At the DFT-r2SCAN level, CaGdCu$_2$Ge$_2$ [No. 164] shows a ρ of 6.45 g/cm³, a cohesive energy E$_c$ of 4.22 eV atom⁻¹ and an electronic density of states at the Fermi level N(E$_F$) of 0.363 per eV per atom.
At the r2SCAN+U level, Bi$_2$MnFeO$_6$ [No. 1] shows a magnetic moment per atom of 0.10 Bohr magnetons per atom.
In experiments on ZnTe (F-43m), the formation enthalpy is -0.624 eV/atom (zincblende (B3), 298 K). According to r2SCANh, ZnTe [No. 216] has an E$_f$ of -0.62 eV atom⁻¹.
When VO (Fm-3m) is measured, the volume is 8.57 Å³/atom (diffraction). At the PBE+U level, VO [No. 166] shows a V/N of 10.4 Å³ per atom.
According to r2SCAN+rVV10, Rb4PdC16Br6 [Cm] has a V/N of 19.4 Å³ per atom.
According to DFT-r2SCAN, MgZrF$_6$ [No. 44] has a ρ of 2.74 g/cm³, a formation energy ΔE$_{cp}$ relative to the most competing phases of 42 meV atom⁻¹ and a cohesive energy E$_c$ of 5.51 eV atom⁻¹.
At the r2SCAN+rVV10 fit to orders, Monte Carlo level, Cs$_2$NiI$_4$ [No. 63] shows a Néel temperature from energy mapping of 31 K.
At the DFT-r2SCAN level, YPdZn [No. 189] shows a modulus of elasticity in shear of 27 GPa and a Young's modulus of 73 GPa.
According to DFT-HSE06, TlHgF$_2$ [No. 139] has a calculated band gap of 2.57 eV.
At the DFT-PBE level, Cs2TlVS4 [I-42m] shows a V/N of 34.0 Å³ per atom.
At the DFT-HSE06 level, TlCr2SbO6 [R-3] shows a calculated band gap of 4.39 eV.
At the r2SCAN+U level, MnCrO$_3$(OH) [No. 6] shows a ρ of 4.83 g/cm³ and a formation energy ΔE$_{cp}$ relative to the most competing phases of 16 meV atom⁻¹.
At the DFT-r2SCAN level, MnFeGa6N8 [P3m1] shows a max. atomic moment of 3.62 Bohr magnetons, a saturation magnetisation μ_0M_s of 0.06 T, an abs((N_↑ − N_↓)/(N_↑ + N_↓)) at E$_F$ of 100 % and a lowest energy among non-FM spin configurations, referenced to FM of -6 meV per magnetic atom.
At the r2SCAN+U level, Fr$_2$Rb$_2$V$_3$F$_{10}$ [No. 12] shows a V/N of 18.4 Å³ per atom.
According to an optimally tuned hybrid with spin-orbit coupling, MgHfF$_6$ [No. 225] has a calculated band gap of 13.31 eV.
At the DFT-HSE06 level, LiAuI$_4$ [No. 11] shows a calculated band gap of 0.86 eV.